KAs₄O₆Br (P6/mmm) by r²SCAN → volume 18 Å³ per atom; vs lab value: volume = 17.86 Å³/atom (diffraction)
Au2Al2S2TeSe (P1) by PBEsol → volume 23 Å³ per atom
CuS (Fm3̄m) by r²SCAN → volume 14 Å³ per atom; vs lab value: CuS (P63/mmc): volume = 17.01 Å³/atom (diffraction)
RbScTe2 (R-3m) by PET-MAD-S 1.6 (machine-learned potential) → volume 34 Å³ per atom
BaPtZn₂Si (I4mm) by HSEsol+SOC → volume 20 Å³ per atom
HfCu₂ (P6/mmm) by rSCAN → volume 15 Å³ per atom
NbMo₄Pt₂Rh (P4̄m2) by r²SCAN+SOC → volume 16 Å³ per atom
Zr₄CN₃ (Pm3̄m) by TM → volume 12 Å³ per atom
YLuZr (P3m1) by SevenNet-l3i5 (machine-learned potential) → volume 28 Å³ per atom
SrNi₂Si₂N (I4/mmm), +3% axial strain in the [100] direction by PBEsol → volume 14 Å³ per atom
HfCoGe₂ (P4/nmm), (110)-plane biaxial strain: +4.5% by HSE06 → volume 17 Å³ per atom
MgSnO3 (Amm2) by B3LYP → volume 17 Å³ per atom